Relaxed structures from a DFT study of Nb on Al's site in AlP (F-43m)

They can include metastable forms and reference structures, such as a clean host or a free molecule. Learned potentials proposed many of the starting structures, and made any amorphous part.

A periodic cell (Al26NbP27, charge +1, net moment 1 μB), relaxed in HSE06:
54
Lattice="-8.2175 0 8.2175 0 8.2175 8.2175 -8.2175 8.2175 0" pbc="T T T"
Al -2.752 2.761 0.04
Al -5.432 5.438 0.029
Al -5.477 2.743 2.745
Al -5.468 8.209 2.749
Al -2.767 0.036 2.768
Al -0.033 2.766 2.759
Al -8.197 5.444 2.775
Al -2.744 5.491 2.751
P -4.109 4.116 4.109
P -6.854 6.862 4.105
P -9.585 9.59 4.115
Al -0.022 5.447 5.444
Al -5.45 0.035 5.451
Al -2.74 2.743 5.474
Al -8.186 2.76 5.464
Al -10.947 5.479 5.489
Al -5.474 5.49 5.466
Al -8.218 8.219 5.487
Al -2.747 8.208 5.471
Al -5.482 10.949 5.487
P -6.846 4.136 6.838
P -9.586 6.853 6.849
P -4.115 6.861 6.845
P -12.316 9.591 6.847
P -6.851 9.59 6.85
P -9.586 12.324 6.847
Al -5.46 2.767 8.176
Al -2.783 5.443 8.186
Al -8.217 5.489 8.218
Al -10.947 8.219 8.216
Al -5.487 8.22 8.219
Al -8.217 10.951 8.218
Nb -8.207 16.357 8.227
P -9.591 4.136 9.595
P -12.322 6.861 9.588
P -6.849 6.853 9.586
P -15.07 9.65 9.574
P -9.585 9.59 9.585
P -4.12 9.591 9.589
P -12.336 12.318 9.592
P -6.849 12.324 9.588
P -9.652 15.008 9.632
Al -5.487 5.481 10.948
Al -8.216 8.219 10.948
Al -10.951 10.95 10.949
P -9.583 6.862 12.328
P -12.325 9.6 12.327
P -6.851 9.59 12.32
P -15.056 12.319 12.321
P -9.596 12.316 12.334
P -12.326 15.056 12.327
P -15.001 15.006 15.021
P -9.575 9.635 15.087
P -12.312 12.313 15.061

A periodic cell (Al26NbP27, net moment 2 μB), relaxed in HSE06:
54
Lattice="-8.2175 0 8.2175 0 8.2175 8.2175 -8.2175 8.2175 0" pbc="T T T"
Al -2.744 2.749 0.006
Al -5.455 5.457 0.004
Al -5.478 2.741 2.74
Al -0.004 2.751 2.746
Al -2.754 0.01 2.754
Al -8.215 5.457 2.762
P -4.109 4.115 4.109
P -6.848 6.855 4.106
P -9.587 9.594 4.109
Al -5.462 0.01 5.464
Al -8.214 2.749 5.474
Al -2.738 2.741 5.478
Al -10.952 5.48 5.483
Al -5.478 5.484 5.477
Al -0.003 5.459 5.458
Al -8.218 8.219 5.477
Al -5.48 10.954 5.481
P -6.846 4.119 6.845
P -9.586 6.855 6.849
P -4.109 6.855 6.846
P -12.324 9.594 6.847
P -6.85 9.589 6.85
P -9.587 12.33 6.848
Al -5.471 2.75 8.211
Al -8.217 5.48 8.218
Al -2.76 5.459 8.212
Al -10.957 8.219 8.217
Al -5.477 8.219 8.219
Al -8.217 10.958 8.218
Nb -8.213 16.392 8.222
P -9.589 4.119 9.589
P -12.327 6.855 9.589
P -6.849 6.854 9.586
P -15.027 9.634 9.624
P -9.585 9.589 9.585
P -4.111 9.594 9.588
P -12.331 12.323 9.59
P -6.848 12.331 9.588
P -9.644 15.011 9.643
Al -10.956 5.484 10.958
Al -5.481 5.48 10.953
Al -13.681 8.226 10.971
Al -8.216 8.219 10.959
Al -10.954 10.954 10.955
P -9.588 6.855 12.328
P -12.325 9.599 12.328
P -6.848 9.594 12.326
P -15.062 12.323 12.321
P -9.591 12.322 12.333
P -12.326 15.066 12.327
Al -10.968 8.226 13.686
P -9.622 9.63 15.032
P -15.008 15.01 15.01
P -12.319 12.322 15.063

A periodic cell (Al26NbP27, charge -1, net moment 3 μB), relaxed in HSE06:
54
Lattice="-8.2175 0 8.2175 0 8.2175 8.2175 -8.2175 8.2175 0" pbc="T T T"
Al -8.221 5.486 2.743
Al -5.475 8.208 2.748
P -4.108 4.112 4.109
P -6.846 6.847 4.117
P -9.587 9.591 4.109
Al -10.953 5.472 5.483
Al -5.484 5.474 5.489
Al -8.213 8.218 5.479
Al -2.745 8.208 5.467
Al -10.953 10.955 5.484
P -6.848 4.096 6.849
P -4.109 6.846 6.848
P -12.33 9.59 6.849
P -9.587 12.338 6.846
P -9.584 6.852 6.853
P -6.846 9.596 6.85
Nb -8.227 0.037 8.209
Al -13.7 5.489 8.214
Al -8.216 5.466 8.218
Al -10.959 8.218 8.222
Al -5.473 8.217 8.215
Al -13.691 10.956 8.238
Al -8.216 10.969 8.219
Al -10.952 13.703 8.228
P -9.586 4.096 9.587
P -12.324 6.848 9.588
P -6.849 6.851 9.584
P -9.586 9.596 9.587
P -4.103 9.59 9.588
P -12.325 12.33 9.586
P -6.846 12.338 9.59
P -9.616 15.023 9.63
P -14.994 9.622 9.664
Al -10.949 5.474 10.947
Al -8.219 8.217 10.958
Al -16.416 10.956 10.966
Al -10.961 10.956 10.969
Al -5.48 10.955 10.952
Al -13.695 13.691 10.955
Al -10.954 16.421 10.96
P -9.587 6.845 12.32
P -12.326 9.579 12.326
P -6.846 9.591 12.326
P -15.064 12.331 12.325
P -9.585 12.334 12.328
P -12.325 15.068 12.328
Al -8.207 5.484 13.693
Al -13.685 10.956 13.69
Al -8.233 10.96 13.684
Al -13.697 16.421 13.695
P -9.671 9.639 14.976
P -15.032 15.025 15.029
P -12.327 12.334 15.069
Al -10.965 10.96 16.417

A periodic cell (Al26NbP27, charge -2, net moment 4 μB), relaxed in HSE06 with forces of up to 0.16 eV/Å left:
54
Lattice="-8.2175 0 8.2175 0 8.2175 8.2175 -8.2175 8.2175 0" pbc="T T T"
Al -8.209 5.482 2.738
P -4.109 4.116 4.109
P -6.845 6.857 4.113
P -9.585 9.597 4.104
Al -5.478 5.491 5.49
Al -0.006 5.484 5.48
Al -8.216 8.22 5.479
Al -10.957 10.948 5.486
P -6.845 4.115 6.845
P -9.595 6.851 6.846
P -12.346 9.597 6.847
P -6.836 9.599 6.843
P -9.589 12.33 6.847
P -4.096 6.855 6.85
Al -10.93 2.74 8.195
Al -8.217 5.476 8.217
Al -10.971 8.221 8.218
Al -5.461 8.222 8.219
Al -13.716 10.956 8.245
Al -8.217 10.96 8.218
Al -10.94 13.704 8.229
Nb -8.228 16.393 8.218
P -9.588 4.119 9.59
P -12.338 6.855 9.586
P -6.838 6.852 9.589
P -15.035 9.635 9.636
P -9.598 9.599 9.591
P -4.089 9.599 9.589
P -12.33 12.329 9.575
P -6.844 12.329 9.586
P -9.62 14.993 9.654
Al -10.955 5.491 10.947
Al -13.722 8.231 10.938
Al -16.417 10.957 10.943
Al -8.218 8.221 10.957
Al -5.477 10.948 10.95
Al -10.975 10.961 10.978
Al -13.691 13.676 10.964
Al -10.943 16.418 10.955
P -9.587 6.856 12.319
P -12.326 9.564 12.33
P -6.849 9.597 12.332
P -15.079 12.327 12.326
P -9.574 12.327 12.324
P -12.325 15.077 12.328
Al -10.923 8.231 13.715
Al -13.674 10.965 13.68
Al -8.239 10.961 13.705
Al -10.959 13.673 13.692
Al -13.708 16.413 13.698
P -9.621 9.646 15.011
P -15.033 14.994 15.008
P -12.319 12.328 15.082
Al -13.71 13.705 16.426

A periodic cell (Al26NbP27, charge +2), relaxed in DD-RSH-CAM:
54
Lattice="-8.2175 0 8.2175 0 8.2175 8.2175 -8.2175 8.2175 0" pbc="T T T"
Al -5.428 5.434 0.048
Al -2.765 2.771 0.059
Al -5.478 2.753 2.742
Al -2.746 5.48 2.747
Al -2.787 0.069 2.786
Al -0.056 2.775 2.769
Al -8.173 5.435 2.789
Al -5.446 8.18 2.771
P -4.109 4.115 4.109
P -6.851 6.859 4.117
P -9.582 9.592 4.127
Al -5.431 0.069 5.431
Al -0.048 5.434 5.428
Al -8.162 2.769 5.454
Al -2.739 2.752 5.475
Al -10.942 5.489 5.493
Al -5.473 5.48 5.469
Al -8.217 8.219 5.495
Al -2.765 8.177 5.453
Al -5.488 10.944 5.49
P -6.85 4.135 6.848
P -4.123 6.859 6.848
P -9.585 6.856 6.85
P -12.305 9.593 6.851
P -6.851 9.59 6.851
P -9.58 12.323 6.853
Al -5.446 2.776 8.157
Al -2.79 5.434 8.165
Al -8.217 5.498 8.218
Al -10.939 8.219 8.218
Al -5.496 8.219 8.217
Al -8.217 10.942 8.218
Nb -8.203 16.347 8.232
P -9.586 4.135 9.586
P -12.315 6.859 9.585
P -6.85 6.856 9.585
P -15.083 9.61 9.563
P -9.584 9.59 9.584
P -4.13 9.594 9.583
P -12.334 12.32 9.601
P -6.856 12.325 9.581
P -9.647 15.042 9.633
Al -5.492 5.489 10.943
Al -8.218 8.219 10.94
Al -10.945 10.944 10.947
P -9.585 6.859 12.314
P -12.323 9.606 12.329
P -6.853 9.594 12.307
P -15.05 12.319 12.318
P -9.601 12.317 12.338
P -12.326 15.053 12.327
P -15.015 15.042 15.01
P -9.554 9.587 15.106
P -12.315 12.318 15.052

A periodic cell (Al26NbP27, charge +1, net moment 1 μB), relaxed in DD-RSH-CAM:
54
Lattice="-8.2175 0 8.2175 0 8.2175 8.2175 -8.2175 8.2175 0" pbc="T T T"
Al -2.752 2.76 0.04
Al -5.43 5.437 0.03
Al -5.478 2.743 2.745
Al -5.468 8.209 2.749
Al -2.768 0.036 2.768
Al -0.033 2.765 2.758
Al -8.198 5.445 2.773
Al -2.743 5.49 2.751
P -4.109 4.116 4.109
P -6.855 6.862 4.104
P -9.584 9.59 4.115
Al -0.022 5.448 5.446
Al -5.45 0.035 5.451
Al -2.739 2.743 5.473
Al -8.187 2.759 5.464
Al -10.947 5.479 5.489
Al -5.475 5.49 5.465
Al -8.218 8.219 5.487
Al -2.746 8.209 5.472
Al -5.482 10.949 5.487
P -6.846 4.136 6.838
P -9.586 6.854 6.849
P -4.116 6.861 6.844
P -12.315 9.591 6.846
P -9.586 12.324 6.847
P -6.85 9.59 6.85
Al -5.461 2.767 8.175
Al -2.784 5.442 8.185
Al -8.217 5.489 8.218
Al -10.947 8.219 8.216
Al -5.487 8.219 8.219
Al -8.217 10.951 8.218
Nb -8.207 16.356 8.227
P -9.59 4.136 9.595
P -12.321 6.861 9.588
P -6.849 6.854 9.586
P -15.069 9.649 9.572
P -9.585 9.59 9.585
P -4.12 9.592 9.589
P -12.337 12.317 9.592
P -6.849 12.324 9.588
P -9.654 15.009 9.629
Al -5.487 5.481 10.948
Al -8.216 8.219 10.948
Al -10.951 10.949 10.948
P -9.582 6.863 12.329
P -12.325 9.6 12.327
P -6.851 9.59 12.32
P -15.056 12.319 12.322
P -9.596 12.316 12.334
P -12.326 15.056 12.328
P -14.998 15.006 15.024
P -9.576 9.634 15.089
P -12.311 12.313 15.061

A periodic cell (Al26NbP27, net moment 2 μB), relaxed in DD-RSH-CAM:
54
Lattice="-8.2175 0 8.2175 0 8.2175 8.2175 -8.2175 8.2175 0" pbc="T T T"
Al -2.744 2.748 0.005
Al -5.454 5.457 0.004
Al -5.479 2.741 2.74
Al -0.004 2.75 2.746
Al -2.755 0.01 2.755
Al -8.216 5.457 2.762
P -4.109 4.116 4.109
P -6.847 6.856 4.106
P -9.587 9.594 4.109
Al -5.462 0.01 5.463
Al -8.215 2.748 5.474
Al -2.738 2.741 5.478
Al -10.952 5.479 5.483
Al -5.478 5.484 5.477
Al -0.003 5.459 5.457
Al -8.218 8.219 5.477
Al -5.48 10.954 5.481
P -6.846 4.119 6.845
P -9.586 6.855 6.849
P -4.109 6.856 6.846
P -12.324 9.595 6.847
P -6.85 9.589 6.85
P -9.587 12.331 6.848
Al -5.471 2.75 8.211
Al -8.217 5.48 8.218
Al -2.761 5.459 8.212
Al -10.957 8.219 8.217
Al -5.477 8.219 8.219
Al -8.217 10.958 8.218
Nb -8.212 16.389 8.223
P -9.589 4.12 9.589
P -12.327 6.855 9.589
P -6.849 6.854 9.586
P -15.027 9.634 9.624
P -9.585 9.59 9.585
P -4.111 9.595 9.587
P -12.332 12.323 9.59
P -6.848 12.331 9.588
P -9.646 15.01 9.645
Al -10.956 5.484 10.958
Al -5.481 5.48 10.953
Al -13.681 8.227 10.97
Al -8.216 8.219 10.959
Al -10.954 10.954 10.955
P -9.588 6.856 12.328
P -12.325 9.599 12.328
P -6.848 9.595 12.326
P -15.062 12.323 12.321
P -9.591 12.322 12.334
P -12.326 15.066 12.327
Al -10.967 8.227 13.686
P -9.621 9.63 15.033
P -15.006 15.009 15.008
P -12.319 12.321 15.063

A periodic cell (Al26NbP27, charge -1, net moment 3 μB), relaxed in DD-RSH-CAM:
54
Lattice="-8.2175 0 8.2175 0 8.2175 8.2175 -8.2175 8.2175 0" pbc="T T T"
Al -8.22 5.484 2.744
Al -5.476 8.209 2.747
P -4.108 4.113 4.109
P -6.846 6.847 4.116
P -9.586 9.592 4.109
Al -10.953 5.472 5.484
Al -5.484 5.475 5.489
Al -8.213 8.218 5.48
Al -2.745 8.209 5.467
Al -10.953 10.955 5.484
P -6.848 4.097 6.848
P -4.109 6.847 6.847
P -12.331 9.591 6.849
P -6.846 9.597 6.85
P -9.587 12.338 6.846
P -9.584 6.853 6.853
Nb -8.227 0.033 8.21
Al -13.7 5.487 8.214
Al -8.216 5.466 8.218
Al -10.959 8.218 8.223
Al -5.473 8.217 8.215
Al -13.692 10.957 8.238
Al -8.216 10.968 8.219
Al -10.953 13.702 8.227
P -9.586 4.097 9.587
P -12.325 6.849 9.588
P -6.849 6.852 9.584
P -9.586 9.597 9.587
P -4.103 9.591 9.588
P -12.325 12.331 9.586
P -6.847 12.338 9.59
P -9.617 15.021 9.631
P -14.995 9.622 9.662
Al -10.95 5.475 10.947
Al -8.219 8.217 10.958
Al -16.416 10.957 10.965
Al -10.961 10.956 10.969
Al -5.48 10.955 10.952
Al -13.696 13.691 10.955
Al -10.954 16.422 10.96
P -9.587 6.846 12.32
P -12.326 9.579 12.326
P -6.847 9.592 12.327
P -15.064 12.331 12.324
P -9.585 12.334 12.329
P -12.325 15.068 12.328
Al -8.208 5.482 13.692
Al -13.685 10.956 13.69
Al -8.233 10.96 13.685
Al -13.697 16.422 13.695
P -9.669 9.639 14.978
P -15.03 15.022 15.028
P -12.327 12.334 15.07
Al -10.964 10.96 16.417

A periodic cell (Al26NbP27, charge -2, net moment 4 μB), relaxed in DD-RSH-CAM with forces of up to 0.14 eV/Å left:
54
Lattice="-8.2175 0 8.2175 0 8.2175 8.2175 -8.2175 8.2175 0" pbc="T T T"
Al -8.209 5.481 2.741
P -4.109 4.117 4.109
P -6.846 6.857 4.114
P -9.585 9.597 4.105
Al -5.476 5.49 5.49
Al -0.007 5.482 5.477
Al -8.217 8.22 5.48
Al -10.958 10.949 5.485
P -6.846 4.115 6.845
P -9.595 6.852 6.846
P -12.345 9.597 6.848
P -6.835 9.599 6.844
P -9.589 12.33 6.847
P -4.096 6.856 6.85
Al -10.933 2.74 8.196
Al -8.217 5.476 8.217
Al -10.971 8.221 8.218
Al -5.461 8.221 8.219
Al -13.713 10.957 8.243
Al -8.218 10.959 8.218
Al -10.943 13.703 8.229
Nb -8.227 16.398 8.219
P -9.588 4.119 9.589
P -12.337 6.855 9.585
P -6.838 6.852 9.589
P -15.032 9.634 9.639
P -9.598 9.6 9.591
P -4.09 9.599 9.588
P -12.33 12.33 9.576
P -6.845 12.329 9.587
P -9.62 14.996 9.654
Al -10.956 5.489 10.947
Al -13.718 8.228 10.942
Al -16.419 10.957 10.945
Al -8.219 8.221 10.955
Al -5.476 10.948 10.951
Al -10.974 10.961 10.977
Al -13.691 13.677 10.963
Al -10.947 16.419 10.958
P -9.587 6.856 12.318
P -12.326 9.567 12.33
P -6.85 9.597 12.331
P -15.078 12.326 12.327
P -9.574 12.327 12.323
P -12.325 15.075 12.328
Al -10.928 8.229 13.71
Al -13.673 10.964 13.681
Al -8.238 10.96 13.703
Al -10.957 13.673 13.692
Al -13.706 16.416 13.696
P -9.624 9.643 15.009
P -15.033 14.997 15.007
P -12.319 12.33 15.081
Al -13.707 13.703 16.427
